We ran PBEsol on MgRuO4 [No. 141] and found that its mean atomic volume is 12.1 Å^3/atom.
In the lab, ZrSO (P213) shows a volume of 15.40 Å³/atom (diffraction). We ran r²SCAN+rVV10 on ZrSO [No. 62] and found that its mean atomic volume is 16.4 Å^3/atom.
When AuSi4P2 [No. 12] is calculated with PET-OMat-S (machine-learned potential), the mean atomic volume is 18.0 Å^3/atom.
We ran PBEsol on BaCdTiSe4 [No. 11] (biaxially strained by -1% in the (100) plane) and found that its mean atomic volume is 27.2 Å^3/atom.
We ran AM05 on LaHgPb [No. 186] and found that its mean atomic volume is 28.0 Å^3/atom.
When CdSc2Zr [P4/mmm] is calculated with PET-OMat-S (machine-learned potential), the mean atomic volume is 23.0 Å^3/atom.
When Na3TaS4 [No. 121] is calculated with r²SCAN, the mean atomic volume is 28.0 Å^3/atom.
Experiment gives LaN (Fm-3m) at ambient pressure a volume of 18.50 Å³/atom (diffraction). When rock salt LaN [No. 225] (external pressure of 9 GPa) is calculated with HSE06 (remark: doubtful: the result may have an error that comes from the set-up or the analysis), the mean atomic volume is 17.6 Å^3/atom.
When Au2BiScSe4 [No. 38] is calculated with WC, the mean atomic volume is 26.9 Å^3/atom.
When unstrained GeO2 (P42/mnm) is measured, the volume is 9.20 Å³/atom (diffraction). We ran LDA on alpha-PbO2-type GeO2 [No. 60] (biaxially strained by -3% in the (010) plane) and found that its mean atomic volume is 8.9 Å^3/atom.
When CaInAsS [R3m] is calculated with HSE06, the mean atomic volume is 30.1 Å^3/atom.
When Cd4SSe2Te [No. 123] (external pressure of 3 GPa) is calculated with MACE-MPA-0 (machine-learned potential), the mean atomic volume is 23.3 Å^3/atom.
When Sr2TiPtO6 [No. 87] is calculated with MACE-MPA-0 (machine-learned potential), the mean atomic volume is 12.6 Å^3/atom.
When Mn3Fe4Co [No. 10] (external pressure of 10 GPa) is calculated with MACE-MPA-0 (machine-learned potential), the mean atomic volume is 10.5 Å^3/atom.
When Rh5AgP [P4/mmm] is calculated with PBEsol, the mean atomic volume is 14.3 Å^3/atom.
When CsZnCdBO3Cl2 [No. 146] (external pressure of 1 GPa) is calculated with PET-OMat-S+D3(BJ) (machine-learned potential), the mean atomic volume is 23.9 Å^3/atom.
When Ba2Al3FeO8 [No. 143] is calculated with OFR2, the mean atomic volume is 15.0 Å^3/atom.
We ran GFN1-xTB (tight binding) on Ga5PAs4 [No. 44] (biaxially strained by -1.5% in the (001) plane) and found that its mean atomic volume is 23.3 Å^3/atom.
When Mg2PbHg4S7 [R3m] is calculated with PBEsol, the mean atomic volume is 25.7 Å^3/atom.
We ran PBEsol on CuInGe2O6 [No. 146] and found that its mean atomic volume is 10.8 Å^3/atom.
We ran PBEsol on Zr4NbGa3 [No. 139] and found that its mean atomic volume is 18.6 Å^3/atom.
We ran SCAN+rVV10 on Nb2Ru [No. 139] and found that its mean atomic volume is 16.3 Å^3/atom.
We ran HSE06 on Li2PbI4 [Imma] and found that its mean atomic volume is 36.0 Å^3/atom.
When InS2 [No. 164] is calculated with HISS, the mean atomic volume is 20.6 Å^3/atom.